Experimentally, AlSb (F-43m) has a shear modulus of 33 GPa (polycrystal, 298 K) and a Poisson's ratio of 0.268 (isotropic average of measured elastic constants). Experimentally, AlSb (zincblende, F-43m) has a Young's modulus of 79.4 GPa (isotropic polycrystal average). With PET-OMat-S (machine-learned potential), we obtain for AlSb (aluminum antimonide) in Pa-3 a Hill-averaged shear modulus G_H of 23.85 GPa, an isotropic Young's modulus in the Voigt–Reuss–Hill (VRH) scheme of 60.90 GPa, a C11 of 78.30 GPa, a C12 of 29.08 GPa, a C44 of 23.35 GPa and a ν_VRH of 0.277.
Calculations on Sr2HfNiO6 in P4/mmm (P4/mmm order with 33% unlike pairs) with PBEsol+DMFT yield a largest long-lived d-shell local moment in the paramagnetic state of 0.158 μ_B, a largest instantaneous d-electron local moment of 1.228 μ_B and a quasiparticle mass enhancement factor m*/m_b of 1.165.
Calculations on CdPb5Se3Te3 in P3m1 (-4.5% biaxial strain parallel to (11-20)) with B3LYP yield a calculated min. direct gap of 1.157 eV.
Calculations on V5Ru3 in P4/mmm (+2.25% biaxial strain in the (001) plane) with rVV10 yield a volume of 14 Å3/atom.
Calculations on PtRh2Mo in Pmm2 (under uniaxial strain of +0.75% in the [010] direction) with vdW-DF-C09 yield a volume of 14 Å3/atom.
With DFT (PBEsol), we obtain for Sr2Sc2Se5 in Ima2 a volume of 28 Å3/atom.
With HSE06 hybrid DFT, we obtain for AlCu3Pt in Imm2 a calculated band gap of 0.0 eV.
Calculations on Pb3Mn3Se5Te in P3m1 with SevenNet-l3i5 (machine-learned potential) yield a formation enthalpy of -0.4 eV per atom.
With HSE06 hybrid DFT, we obtain for Cd2Cu2Cs2Se3S in Cm (under uniaxial strain of +0.75% in the [100] direction) a maximum distance from Cd to its first-shell neighbors of 2.704 Å and a mean ε_trans of -0.214 %.
With DFT (PBEsol), we obtain for CuRh in Pm-3m a bulk modulus of 217 GPa.
Calculations on MoSnSe4 in Cm with PBEsol+DMFT yield a largest long-lived d-shell local moment in the paramagnetic state of 0.163 μ_B, a largest instantaneous d-electron local moment of 1.801 μ_B and a quasiparticle mass enhancement factor m*/m_b of 1.088.
With optB88-vdW+SOC, we obtain for Al6CrZr in P4/mmm a net spin moment of 0.2 μB per atom.
With DFT (PBEsol), we obtain for PdCo2SiO4 in Fmm2 a volume of 11 Å3/atom.
With DFT (PBEsol), we obtain for AgNiRhCo in Cmm2 a ρ of 10.38 g/cc, an avg. NN distance r_NN of 2.449 Å, a cell parameter a of 2.720 Å, a unit cell dimension b of 4.404 Å, a cell length c of 8.771 Å and a Co-site bond length averaged over the 12 nearest neighbours of 2.640 Å.
Experimentally, HfPbS3 (Pnma) has a volume of 23.40 Å³/atom (diffraction). Calculations on HfPbS3 in R-3 with HSE06 hybrid DFT yield a volume of 25 Å3/atom.
Calculations on hexagonal lanthanum oxysulfide (under uniaxial strain of -1% in the [1-100] direction) with HSE06 hybrid DFT yield a calculated min. direct gap of 4.376 eV.
Calculations on Sn3Hf2S4Se6 in P3m1 (-0.75% biaxial strain parallel to (0001)) with rev-vdW-DF2 yield a calculated min. direct gap of 0.858 eV.
Calculations on SnAl4Co5 in P4/mmm with HISS yield a calculated band gap of 0.0 eV.
With HSE06 hybrid DFT, we obtain for HfCdF6 in P4/mmm (ordered P4/mmm structure with 33% unlike-atom pairs) a strong optical absorption onset E_onset at 10 μm⁻¹ of 7.657 eV, a reflectance R at λ = 589 nm of 2.566 %, an index of refraction n for 589 nm light of 1.381, a k at 589 nm of 0.000, an index of refraction n for 193 nm light of 1.515 and a k at 193 nm of 0.022.
With r²SCAN-L, we obtain for Ag2SrTe2 in C2/c a volume of 31 Å3/atom.
Calculations on AlFeGe in I4mm with AM05 (remark: doubtful: it includes the strain energy of another functional's geometry) yield a formation enthalpy of -0.2 eV per atom.
Calculations on Mo6IrRh in Pm-3 with rev-vdW-DF2 yield a DOS within ~0.2 eV of E_F of 1.273 states/eV per atom.
Experimentally, SnO2 (tetragonal, P42/mnm) has a formation enthalpy of -580.7 kJ/mol (298 K). Calculations on SnO2 in Pbca with MACE-MPA-0 (machine-learned potential) yield a formation enthalpy of -1.8 eV per atom.
With r²SCAN+D3(BJ), we obtain for Bi3SbSeTe5 in R3m (+3% biaxial strain parallel to (0001)) a volume of 34 Å3/atom.
Calculations on Hf4Se7Te in P3m1 (-1.5% biaxial strain parallel to (0001)) with r²SCAN+D3(BJ) yield a DOS within ~0.4 eV of E_F of 0.155 states/eV per atom, a strain energy E_s of 5.319 meV per atom and an avg. in-plane stress (+ = tension) of -2.215 GPa.
Calculations on MgGa3 in Pm-3m with GW (G0W0 from PBE) yield a calculated band gap of 0.0 eV.
With DFT (PBEsol), we obtain for Ga2NiMnSr in C2 a Ga-site bond length averaged over the 4 nearest neighbours of 2.428 Å.
Calculations on Pd3Y2Zn in P4/mmm with PET-OMat-S (machine-learned potential) yield a formation enthalpy of -0.8 eV per atom.
Calculations on Al5Ni4Co in P3m1 (2 GPa) with DFT-LDA yield a calculated band gap of 0.0 eV.
With HSE06+D3(BJ), we obtain for VCu2Te3Se in Cm (remark: doubtful: it includes the strain energy of another functional's geometry) a formation enthalpy of -0.1 eV per atom.
With DFT-LDA, we obtain for AlBiS in Cmc21 (-2% biaxial strain in the (001) plane) a DOS within ~0.2 eV of E_F of 0.130 states/eV per atom.
Calculations on Zr5Cu2In in I4/mmm with PET-OMat-S (machine-learned potential) yield a formation enthalpy of -0.2 eV per atom.